According to rSCAN, tetragonal TaAgGa2 (#123) has an atomic volume of 16.1 Å³ per atom. At the r2SCAN meta-GGA level, Ca2ZrMnO6 (Fm-3m) (on the lattice of Sr2ZrMnO6) shows a calculated band gap E_g of 2.30 eV. At the r2SCAN meta-GGA level, triclinic ScO2 (#2) (+3% uniaxial strain along [001]) shows a calculated band gap E_g of 0.00 eV. According to r2SCAN meta-GGA, SrIn2O4 (Pnma) (+2.4% uniaxial strain along [001]) has a length of lattice vector a of 9.776 Å, a length of lattice vector b of 3.256 Å, a unit-cell parameter c of 11.81 Å, a mass density of 6.738 g/cm^3, an average nearest-neighbour interatomic distance of 2.240 Å and a shortest In–neighbor distance in the first coordination shell of 2.172 Å. In the lab, SrIn2O4 (Pnma) shows a = 9.809, b = 3.265, c = 11.449 Å (diffraction, on the paper's own axes). At the r2SCAN meta-GGA level, tetragonal V2MoAu (#123) shows a density of states N(E) averaged over approximately E_F ± 0.2 eV of 1.072 states/eV per atom and an average electron speed at the Fermi level of 2.733 10⁵ m/s. At the DFT-LDA level, monoclinic Cd2BeZnS3Se (#6) shows an electron effective mass m* of 0.15 m0. At the r2SCAN meta-GGA level, cubic Ta2VMo (#225) shows an atomic volume of 16.2 Å³ per atom. According to WC, orthorhombic NbIrAgPt (#47) (on the lattice of NbIrRhPt) has a calculated band gap E_g of 0.00 eV. At the PET-OMat-S (machine-learned potential) level, In5Al3As4Sb4 (R3m) shows a C44 of 21.12 GPa, a ν (Hill average) of 0.281, a Vickers hardness H_V from an empirical formula of 3.561 GPa, a longitudinal sound speed in the polycrystalline material of 3.978 km s⁻¹, a polycrystalline shear wave velocity of 2.196 km s⁻¹ and a Θ_D (elastic) of 232.9 K. At the PBEsol on HSE06 bands + spin-orbit coupling level, orthorhombic InS (Pnnm) shows a mean mobility of electrons over crystal directions at 300 K of 189.1 cm2/V·s and a hole mobility at 300 K averaged over x, y and z of 138.4 cm2/V·s. Measurements on it find an electron mobility of 50 cm²/(V s) (single crystal, 295 K, Hall mobility, Hall effect). At the DFT (PBEsol) level, MoPt3 (P4/mmm) shows a bulk modulus B_0 of 293 GPa. According to HSE06+D3, rhombohedral SbAlSe3 (#160) has a lowest ω_opt(Γ) (< 0 if imaginary) of 53.36 cm-1. According to HSE06 hybrid DFT, trigonal NbTi5C6 (#164) (+3% uniaxial strain along [0001], other dimensions held) has a density of states N(E) averaged over approximately E_F ± 0.4 eV of 0.162 states/eV per atom, an energy relative to the unstrained structure of 15.94 meV/atom and an applied uniaxial stress (σ > 0 for tension) of 16.25 GPa. According to r2SCAN+SOC, tetragonal V3PtGeSi3 (#99) has a density of states N(E) averaged over approximately E_F ± 0.2 eV of 0.715 states/eV per atom. According to r2SCAN meta-GGA, tetragonal ordered Mg0.5Cd0.25Zn0.25O (#99) has an atomic volume of 10.6 Å³ per atom. At the PET-OMat-S (machine-learned potential) level, tetragonal SrRu2GeAs (#107) shows a bulk modulus B_0 of 76 GPa. At the DFT (PBEsol) level, hexagonal Ti2RhPtGa2 (#187) (+0.8% biaxial strain in the (0001) plane) shows a lowest ω_opt(Γ) (< 0 if imaginary) of 38.93 cm-1. According to HSE06 hybrid DFT, tetragonal LaAu2Si2 (#139) has a density of states N(E) averaged over approximately E_F ± 0.2 eV of 0.208 states/eV per atom. At the HSE06 hybrid DFT level, orthorhombic Sc2Se3 (#62) (+3% biaxial strain in the (001) plane) shows a calculated band gap E_g of 0.95 eV. As measured, unstrained Sc2Se3 (Fddd) has a band gap of 2.13 eV. According to r2SCAN meta-GGA, K2PbSe2 (P-3m1) has an enthalpy of formation of -0.96 eV/atom. At the DFT (PBEsol) level, monoclinic ScSeO3Cl (#11) shows an atomic volume of 17.2 Å³ per atom. At the N12 level, MgTiIrIn (F-43m) shows a calculated band gap E_g of 0.87 eV. At the r2SCAN meta-GGA level, orthorhombic WPt4Pd (#47) shows a calculated band gap E_g of 0.00 eV. At the optPBE-vdW level, tetragonal TiPdCu (#107) shows an atomic volume of 14.7 Å³ per atom.